DFT results

| Crystal | Symmetry | Case | Method | Remark | Result | measured |
|---|---|---|---|---|---|---|
| Mg32Cs8Sb3As21 | P4/mmm | gap: HSE06, wavelength: 589, thickness: 500 | r2SCAN with independent particles and HSE06's gap, at long wavelengths | - | long-wavelength refractive index (IPA) 2.65; static birefringence Δn (IPA) 0.035 | - |
| AlPr2LaN4 | Ima2 | - | r2SCAN+rVV10 | - | bulk modulus B 112 GPa | - |
| In15Y15Pb2O48 | P1 | (100) face | r²SCAN | - | surface energy σ 1.31 J/m² | - |
| Ru2KGe5 | I4/mcm | - | r²SCAN | - | volume 22.8 Å3/atom | - |
| PtK2Te2 | Immm | - | r2SCAN+rVV10 | - | volume 31.8 Å3/atom | - |
| AlGaCo | Pnma | - | r²SCAN | - | net magnetic moment μ 0.00 μB/atom | - |
| Ag3SiTe3 | P-3 | - | r2SCAN+rVV10 | - | formation energy -0.03 eV atom⁻¹ | - |
| Sr10O25As6 | P-6 | - | HSE06 | - | calculated VBM–CBM gap 3.62 eV | - |
| Ba3Pd8Hg | R3m | - | r²SCAN | - | formation energy -0.57 eV atom⁻¹ | - |
| Al5Ni8Mn7 | R3m | neutral vacancy on the Mn sublattice (VMn), Mn-rich growth conditions | r²SCAN | - | E_f 0.15 eV | - |
| LaGe2 (lanthanum digermanide) | Cmcm | - | r²SCAN | - | formation energy -0.65 eV atom⁻¹ | - |
| Al2MgNaSbTe3 | Cm | - | r2SCAN+rVV10 | - | formation energy -0.66 eV atom⁻¹ | - |
| half-Heusler PdYSb | - | - | r²SCAN | - | crystal density 7.40 g/cm3; energy relative to the most stable decomposition products -140 meV/atom; atomization energy per atom 4.83 eV atom⁻¹ | - |
| body-centered cubic trisilver phosphate | - | - | r2SCANh | - | volume 13.6 Å3/atom | volume = 13.68 Å³/atom (diffraction) |
| AlCo2B2 | I41/amd | (110) face | RPBE | - | DFT-RPBE adsorption energy E_ads of H -0.28 eV; DFT-RPBE adsorption energy E_ads of N -0.57 eV; RPBE adsorption energy difference E_ads(H) − E_ads(N) 0.28 eV | - |
| Tl3Sb3O11 | R-3 | - | r²SCAN | the magnetic order is undecided | max. atomic moment 0.31 μ_B; J_s 0.00 T | - |